Simulation summary

Hg₂Mo₂O₇ in P1̄
functional: HSE
calculated min. direct gap: 2.82 eV
calculated band-gap energy (incl. SOC): 2.82 eV

LiCuGa₂S₄ in I4̄
functional: r²SCAN
calculated min. direct gap: 2.06 eV

SnSe2 in P42/nmc
functional: HSE
calculated min. direct gap: 1.14 eV
calculated band-gap energy (incl. SOC): 1.03 eV
observed: SnSe2 (CdI2 type, P-3m1): smallest direct gap = 1.62 eV (single crystal, 300 K, forbidden direct transitions, optical absorption edge); SnSe2 (P-3m1): band gap = 1.2 eV (300 K, optical absorption)

CsLi₃Ni₁₀Te₂O₁₈ in C2/m
functional: r²SCAN+U
calculated min. direct gap: 2.02 eV

HfSn2O4 in P21/c
functional: HSE
calculated min. direct gap: 1.39 eV

Ag3ReO4Te in P213
functional: HSE
calculated min. direct gap: 2.24 eV
calculated band-gap energy (incl. SOC): 2.02 eV

PaBeAl₃C₄ in Cm
functional: r²SCAN
calculated min. direct gap: 0.63 eV

Cd2Zn2Ta2O9 in P-3c1
functional: r²SCAN
calculated min. direct gap: 3.52 eV
calculated band-gap energy (incl. SOC): 3.42 eV

Sc₂Te₃ in C2/c
functional: r²SCAN
calculated min. direct gap: 0.64 eV

SrH₂Te₂O₈ in C2/c
functional: HSE
calculated min. direct gap: 4.20 eV

Zn₆Ga₁₁Al₃Ge₆N₂₆ in P3
functional: HSE
calculated min. direct gap: 2.87 eV
calculated band-gap energy (incl. SOC): 2.87 eV

Zn₂GeS₄ in I4̄2m
functional: HSE
calculated min. direct gap: 3.62 eV

AgBiO₂ in R3̄m
functional: r²SCAN
calculated min. direct gap: 2.30 eV

Cu₄TiTe₄ in P4̄3m
functional: r²SCAN
calculated min. direct gap: 1.20 eV

KBa₄O₄ in I4/m
functional: HSE
calculated min. direct gap: 1.68 eV

BiICl₄ in C2/c
functional: HSE
calculated min. direct gap: 3.23 eV

CaBe₁₁Se₁₂ in R3̄c
functional: HSE
calculated min. direct gap: 3.09 eV
D_calc: 4.05 g/cm^3
energy above the lowest-energy combination of other phases: 490 meV atom⁻¹

TaCu₃Po₄ in P4̄3m
functional: HSE
calculated min. direct gap: 2.01 eV
calculated band-gap energy (incl. SOC): 1.10 eV

Ga₂AlP₃ in P3m1
functional: HSE
calculated min. direct gap: 2.64 eV

Cd2Sn3S8 in R-3m
functional: HSE06+D3
calculated min. direct gap: 1.66 eV
calculated band-gap energy (incl. SOC): 1.66 eV
D_calc: 4.79 g/cm^3
energy above the lowest-energy combination of other phases: 74 meV atom⁻¹

LiAlSi₂P₄ in I4̄
functional: HSE
calculated min. direct gap: 1.94 eV

CuAsSe in Pbcn
functional: HSE
calculated min. direct gap: 0.63 eV

Na2CaP2O7 in P-1
functional: r²SCAN
calculated min. direct gap: 5.87 eV

Hg₂Ga₂S₅ in C2
functional: r²SCAN
calculated min. direct gap: 1.64 eV